According to SCAN, Ti4Si3Ge [No. 69] (remark: doubtful: it includes the strain energy of another functional's geometry) has a heat of formation of -0.52 eV per atom.

According to PBE, Ta2VC3 [No. 164] has a volume of 10.5 Å3/atom.

According to PET-MAD-S 1.6 (machine-learned potential), W3Mo2 [No. 69] has a heat of formation of 0.00 eV per atom.

At the PBEsol level, AlIn3 [No. 221] shows a volume of 23.3 Å3/atom.

At the PBE level, Sc2PdPtSb2 [P-4m2] (remark: doubtful: the gap is so narrow that the bands may be inverted) shows an average electron effective mass of 0.82 m_e.

According to WC, Si7Ge [No. 215] has a theoretical energy gap of 0.30 eV.

At the r²SCAN level, TlInS2 [No. 23] shows a directionally averaged hole effective mass (harmonic mean) of 0.554 m_e.

According to PBEsol, the (11-20) surface of alpha-LiGaO2 [R-3m] (8.7 Å film) has an ionization potential of 5.99 eV.

According to PW91, the HfO2 (1 0 0) surface [No. 29] (7.9 Å film) has an EA of 2.98 eV. In the lab, HfO2 (phase not stated) shows an electron affinity of 2.7 eV.

At the LDA level, a freestanding sheet of BiSbSeTe2 [No. 12] (1 layer) shows an ionization potential of 5.38 eV.

According to PET-OMAD-S (machine-learned potential), Zr3MoC4 [No. 12] has a volume of 11.9 Å3/atom.

According to PBE, a freestanding sheet of MoO3-II (2 layers) has a theoretical energy gap of 1.66 eV. In the lab, bulk MoO3 (Pnma) shows a band gap of 2.8 eV (powder, diffuse reflectance).

According to r²SCAN, the Th2SiGe (0 1 0) surface [No. 26] (11.7 Å film) has a near-Fermi-level density of states (DOS, window half-width ≈ 0.2 eV) of 0.838 states/eV per atom.

At the optB88-vdW level, a freestanding sheet of TaSnS3Se [No. 6] (1 layer) shows an energy of cleavage of 0.36 J/m^2.

At the MACE-MPA-0 (machine-learned potential) level, the HfSnS4 (1 1 0) surface [No. 74] (10.4 Å film) shows a surface energy γ of 0.40 J/m^2.

According to PBE+D3(BJ), a freestanding sheet of TiBr3 [No. 2] (2 layers) has an E_vac − EF of 4.94 eV.

According to MACE-MPA-0 (machine-learned potential), Ba2NaAgCu2O4 [No. 2] has a bulk modulus B0 of 41 GPa.

At the r²SCAN level, a freestanding sheet of SnPbO2 [No. 129] (2 layers) shows an ionization potential of 5.59 eV.

At the PBE level, a sheet of Sb4Se5S shows an average nearest-neighbor distance ⟨dNN⟩ of 2.651 angstrom, a z_max − z_min of the atomic positions of 5.753 angstrom, a lattice constant a of 8.021 angstrom, a lattice parameter b of 10.61 angstrom, a mean S NN distance of 2.446 angstrom and a mean Se NN distance of 2.713 angstrom.

According to PBE, the (110) surface of B2 ScRu [Pm-3m] (13.6 Å film) has an average nearest-neighbor distance ⟨dNN⟩ of 2.750 angstrom, a film thickness measured between the outermost atomic centers of 11.31 angstrom and a shortest nearest-neighbor distance of 2.730 angstrom.

According to PET-MAD-S 1.6+D3(BJ) (machine-learned potential), Nb2Br5Cl3 [No. 8] has a heat of formation of -1.38 eV per atom.

At the rev-vdW-DF2 level, a (111)-oriented film of PdAl2 (about 14 Å thick) (remark: doubtful) shows a near-Fermi-level density of states (DOS, window half-width ≈ 0.2 eV) of 0.416 states/eV per atom.

According to PBEsol, a C-for-N substitution (CN) (site 1 of 3) in Ta2Nb3N5 [No. 38] (20% C) (remark: doubtful) has a near-Fermi-level density of states (DOS, window half-width ≈ 0.4 eV) of 0.320 states/eV per atom.

At the PET-OMat-S (machine-learned potential) level, a Br-for-Se substitution (BrSe) (next to 3 W) in TaWS2Se2 [No. 156] (1 in 8) (remark: doubtful: it includes the strain energy of another functional's geometry) shows a substitution energy of 1.06 eV.